α-elemental chromium; BLYP; G (polycrystalline average): 107 GPa; tensile modulus (isotropic): 263 GPa; Poisson coefficient ν in the isotropic approximation: 0.229; C11: 385 GPa; C12: 50.9 GPa; C13: 50.9 GPa; vs experiment: shear modulus 115.3 GPa (bcc), Young's modulus 279 GPa (300 K, bulk), Poisson's ratio 0.21 (polycrystal, 295 K), C11 350 GPa (single crystal, 293 K), C12 68 GPa (cubic, single crystal, 298 K, adiabatic)
titanite-type CaSi2O5; HSEsol; G (polycrystalline average): 80.8 GPa; tensile modulus (isotropic): 212 GPa; Poisson coefficient ν in the isotropic approximation: 0.310; C11: 284 GPa; C12: 95.7 GPa; C13: 98.9 GPa
samarium scandium oxide [Pnma]; r2SCAN; G (polycrystalline average): 89.5 GPa; C11: 311 GPa; C12: 120 GPa; C13: 131 GPa; C44: 88.7 GPa
rocksalt zirconium(IV) carbide; LAK; G (polycrystalline average): 170 GPa; tensile modulus (isotropic): 407 GPa; Poisson coefficient ν in the isotropic approximation: 0.197; C11: 460 GPa; C12: 106 GPa; C13: 106 GPa; vs experiment: shear modulus 172 GPa (single crystal, 298 K, carbon-deficient, C/Zr 0.89-0.94), Young's modulus 410 GPa (cubic), Poisson's ratio 0.19 (cubic), C11 472 GPa (cubic, single crystal, 298 K), C12 100 GPa (rock salt (B1))